HSE03+SOC run on GaAl3N3As(11-20) surface [P3m1], 6.5 Å film finished: electron affinity = 3.49 eV
GW (G0W0 from r2SCAN) run on CsGaS3 [P21/c], Sn at the Ga position (Sn_Ga), 1 in 8 (remark: doubtful) finished: calculated widest gap near the Fermi level = 1.824 eV; vs measured: undoped CsGaS3 (P21/c): band gap = 2.78 eV (powder, optical absorption edge)
DFT (r2SCAN) run on AgInGa2 [P4/mmm], neutral Ga on the Ag site (Ga_Ag), 32-atom cell, from the pure elements finished: formation energy = 0.09 eV
DFT (r2SCAN) run on Co2FeAl [I4/mmm] finished: density of states within about 0.4 eV of the Fermi level = 0.382 states/eV per atom, spin polarisation near the Fermi level = -0.34 %, shear modulus (Hill average) = 119.3 GPa, Young's modulus (Hill average) = 299.3 GPa, elastic constant C11 = 390.5 GPa, elastic constant C12 = 65.13 GPa